Simulation summary

Within HSE06, ScTiO3 (#31) is found to have a calculated band gap of 0.8 eV.

Within HSE06, copper zinc silicon sulfide (#7) (-1% axial strain in the [100] direction) is found to have a volume of 18 Å³/atom. When unstrained Cu2ZnSiS4 (Pmn21) is measured, the volume is 18.26 Å³/atom (296 K, diffraction).

pavonite (AgBi3S5) (biaxially strained by -1.5% in the (100) plane) was studied in PBEsol, where its volume equals 24 Å³/atom. In the lab, unstrained AgBi3S5 (C2/m) shows a volume of 24.56 Å³/atom (293 K, diffraction).

Na2TlPTe4 (I-42m) was studied in DSH, where its calculated band gap equals 1.6 eV.

y-yttrium disilicate (biaxially strained by +0.5% in the (010) plane) was studied in PBEsol, where its hole mass (harmonic mean over directions) equals 4.403 m_e, its energy relative to the unstrained cell equals 0.249 meV/atom and its mean in-plane stress, positive in tension equals 0.854 GPa.

h-boron nitride (-1.2% axial strain in the [1-100] direction) was studied in LDA (remark: doubtful), where its hole mass (harmonic mean over directions) equals 0.935 m_e.

Fe2Co3PtNi2 (Cmmm) was studied in EAM (force field) (remark: without LO-TO splitting), where its highest zone-center phonon equals 300 cm-1.

MgRh2S4 (#227) was studied in PET-OMat-S (machine-learned potential), where its shear modulus (Hill average) equals 36.08 GPa, its Young's modulus (Hill average) equals 96.42 GPa, its elastic constant C11 equals 138.1 GPa, its elastic constant C12 equals 78.14 GPa, its elastic constant C44 equals 40.82 GPa and its Poisson's ratio (Hill average) equals 0.336.

CsAgSe (Cmcm) was studied in r²SCAN (remark: doubtful), where its hole mass (harmonic mean over directions) equals 1.331 m_e.

Pb2BiNbO6 (#146) was studied in LDA (remark: doubtful: it includes the strain energy of another functional's geometry), where its formation energy equals -1.9 eV/atom.

Ti4NiRh (#123) was studied in r²SCAN, where its formation energy equals -0.5 eV/atom.

Within r²SCAN, BaSn (#194) is found to have a volume of 43 Å³/atom. As measured, BaSn (Cmcm) has a volume of 38.53 Å³/atom (diffraction).

Within SevenNet-l3i5+D3(BJ) (machine-learned potential), carbon diselenide (#136) (pressure: 4.5 GPa) is found to have a volume of 21 Å³/atom.

Ca5Au4Pb (#123) was studied in SevenNet-0 (machine-learned potential), where its lowest optical phonon at the zone centre (negative if imaginary) equals 23.20 cm⁻¹.

Within MACE-MPA-0 (machine-learned potential), Lu6TeO12 (R-3) is found to have a volume of 13 Å³/atom.

Within PBEsol, In5AlSb3As3 (#156) is found to have a volume of 31 Å³/atom.